Computed values

Compound; Space group; Theory; Result; measured
Pt₃PdAg₂S₈; P2/m, #10; r2SCAN meta-GGA; "mh* (16° from c) 0.43 m_e; hole effective mass at 16° from the a* axis 1.7 m_e; m*h,b 1.9 m_e"; -
InCuTe₂; Pmn2₁, #31; HSE06 hybrid DFT; "computed smallest direct gap 0.36 eV; computed energy gap including spin-orbit interaction 0.24 eV; computed minimum vertical band gap in the presence of SOC 0.24 eV"; "InCuTe2 (I-42d): band gap = 1.0 eV; InCuTe2 (I-42d): band gap = 1.06 eV"
Ir₆MnTi₅; Immm, #71; r2SCAN meta-GGA; magnetization M 0.0 μB/atom; -
Cu2OF2; Fddd; r2SCAN meta-GGA; "electron DOS mass mde 12 m_e; effective density of states for electrons at room temperature 9.8e+20 cm⁻³; ΔE to next CB (same spin) 0.06 eV; hole effective mass 3.5 m_e; DOS effective mass m*_DOS (holes) 5.9 m_e; effective density of states in the valence band at room temperature 3.6e+20 cm⁻³"; -
Na₂IO₄H; Pmn2₁, #31; r2SCAN meta-GGA; effective mass of electrons 1.50 m_e; -
Ga₂AuPt₂; P4/mbm, #127; r2SCAN meta-GGA; "bare conduction-electron plasma energy Ep 5.55 eV; lowest principal unscreened plasma frequency 4.84 eV; lowest plasmon energy 13.78 eV; LSPR quality factor −ε′/ε″ (λ = 633 nm) 0.08; solar absorptance αs (opaque) 41 %; VLT (10 nm film) 24 %"; -
Cs₂BrF; P4/nmm, #129; r²SCAN+rVV10; energy offset between the first and second valence bands 0.00 eV; -
Zn₃Au₂Gd; P6/mmm, #191; r2SCAN meta-GGA; "interband contribution to ε2 at 0.5 eV 90; interband contribution to ε2 at 0.75 eV 64; interband contribution to ε2 at 1 eV 33; interband contribution to ε2 at 1.25 eV 21; interband contribution to ε2 at 1.5 eV 17; interband contribution to ε2 at 2 eV 12"; -